Computed values

## monoclinic CdZn5O6 (space group C2/m, #12), V_O^0 defect (next to 6 Zn), 24-atom simulation cell
r2SCAN results
calculated largest Eg near the Fermi energy: 0.777 eV
calculated E_LUMO − E_HOMO: 0.777 eV

## tetragonal Sr4As2Te (space group I41/amd, #141), Te_As^0 defect, 28-atom simulation cell
HSE06 results
calculated largest Eg near the Fermi energy: 1.700 eV
calculated E_LUMO − E_HOMO: 0.000 eV

## orthorhombic ordered Cd0.5Zn0.5S0.5Se0.5 (space group Pmm2, #25), V_S^0 defect (site 1 of 3), 24-atom simulation cell
PBEsol results
calculated largest Eg near the Fermi energy: 0.954 eV
calculated E_LUMO − E_HOMO: 0.954 eV
experimental value: Cd0.5Zn0.5S0.5Se0.5 (wurtzite, P63mc): band gap 2.45 eV (film, 300 K, optical transmission)

## Lu4Hf3O12 (space group P-1), S substituting for O (site 6 of 6), 1 in 24
r2SCAN0 results
calculated largest Eg near the Fermi energy: 6.096 eV
calculated E_LUMO − E_HOMO: 6.096 eV

## NbCl2BrI (space group Immm), S substituting for Cl, 1 in 12
LDA results
remark: doubtful
calculated largest Eg near the Fermi energy: 0.418 eV

## tetragonal ordered Cd0.2Zn0.8O (space group I-4m2, #119), Cu_Zn defect (site 1 of 2), 1 out of 20
r2SCAN+rVV10 results
calculated largest Eg near the Fermi energy: 0.320 eV
calculated E_LUMO − E_HOMO: 0.320 eV

## monoclinic Ga7P2As5 (space group Cm, #8), As_P^0 defect (site 2 of 2), 28-atom simulation cell
HSE06 results
calculated largest Eg near the Fermi energy: 1.714 eV
calculated E_LUMO − E_HOMO: 1.714 eV

## CsVN2 (space group Fd-3m), neutral Cs interstitial, 32-atom cell
mBEEF results
calculated largest Eg near the Fermi energy: 0.722 eV
calculated E_LUMO − E_HOMO: 0.000 eV